DFT results

Task: estimate the r²SCAN result for tetragonal AgAuB2Be4Cu8S20Si4 in I-4.
Answer: calculated band gap 2.15 eV

Q: What does HSE give for monoclinic B2K3Nb2O12Ta in Cm?
A: The calculated band gap is 3.86 eV.

Task: estimate the HSE06+D3 result for rhombohedral S5Sn3 in R3m.
Answer: calculated band gap 1.07 eV

Task: estimate the DD-r2SCANH with spin-orbit coupling result for orthorhombic silver thioarsenate in Pmn21.
Answer: calculated band gap 1.68 eV

Task: estimate the HSE result for tetragonal Ge31Si in P-4m2.
Answer: calculated band gap 0.77 eV

Q: What does r²SCAN give for W3S4 in R-3?
A: The calculated band gap is 0.00 eV.

Task: estimate the HSE result for triclinic Be2Ga4O14SiSn2 in P1.
Answer: calculated band gap 4.49 eV

Task: estimate the HSE result for ZnGa2SiN4 in I-42m.
Answer: calculated band gap 3.92 eV

Q: What does DD-r2SCANH with spin-orbit coupling give for rhombohedral Ba3O9Y4 in R32?
A: The calculated band gap is 5.82 eV.
When Ba3O9Y4 (R3) is measured, the band gap is 5.59 eV (powder, diffuse reflectance).

Q: What does HSE give for hexagonal KNbSe2 in P63/mmc?
A: The calculated band gap is 1.23 eV.

Task: estimate the HSE result for orthorhombic BaHg2S5Zn2 in P2221.
Answer: calculated band gap 2.02 eV

Q: What does HSE give for tetragonal As2BaBe8P4 in I-4m2?
A: The calculated band gap is 0.38 eV.

Task: estimate the HSE result for CdZnAs4 in P21/c.
Answer: calculated band gap 1.00 eV

Task: estimate the HSE result for tetragonal Be3CdSe4 in I-42m.
Answer: calculated band gap 3.54 eV

Q: What does G0W0 with spin-orbit coupling give for orthorhombic Mg2S3Zn in Imm2?
A: The calculated band gap is 4.80 eV.

Task: estimate the HSE result for orthorhombic BeN4OP2Zn in Cmc21.
Answer: calculated band gap 4.23 eV

Task: estimate the r²SCAN result for Ba2CaSc2S6 in C2/c.
Answer: calculated band gap 2.07 eV

Q: What does r²SCAN give for orthorhombic BiLaO2Se in Cmcm?
A: The calculated band gap is 2.28 eV.

Task: estimate the HSE result for orthorhombic OS2Sc2 in Immm.
Answer: calculated band gap 1.13 eV

Q: What does HSE give for rhombohedral Ge3MgTe5Zn in R3m?
A: The calculated band gap is 1.40 eV.

Task: estimate the r2SCAN+rVV10 result for monoclinic SbSe2Tl in P21/m.
Answer: calculated band gap 0.92 eV
Measurements on SbSe2Tl (monoclinic, P21) find a band gap of 0.82 eV (single crystal).

Q: What does GGA-PBEsol give for tetragonal AcGe3Ni in I4mm?
A: The calculated band gap is 0.00 eV.

Q: What does r2SCANh give for trigonal Ba3Nb6O26Si4 in P31m?
A: The calculated band gap is 4.24 eV.

Q: What does G0W0 with spin-orbit coupling give for triclinic As2Cd2GeP2Si in P1?
A: The calculated band gap is 1.54 eV.

Q: What does TASK give for CuGaSiP2S in P31?
A: The calculated band gap is 1.82 eV.

Task: estimate the HSE06+D3 result for rhombohedral Al2As2Ca in R-3m.
Answer: calculated band gap 0.65 eV

Q: What does HSE give for monoclinic Al2La2O11Sr3 in C2/c?
A: The calculated band gap is 5.06 eV.

Task: estimate the HSE result for BaMnO3 in P63cm.
Answer: calculated band gap 4.13 eV

Q: What does HSE give for CaSn4Te5 in I4/mmm?
A: The calculated band gap is 0.53 eV.

Task: estimate the HSE result for MgHgO2 in R-3m.
Answer: calculated band gap 3.15 eV

Q: What does HSE give for PrScO3 in Pnma (remark: 4f levels left out)?
A: The calculated band gap is 6.10 eV.
In experiments on it, the band gap is 4.74 eV.

Task: estimate the HSE result for NaCl-type praseodymium arsenide (remark: 4f levels left out).
Answer: calculated band gap 0.00 eV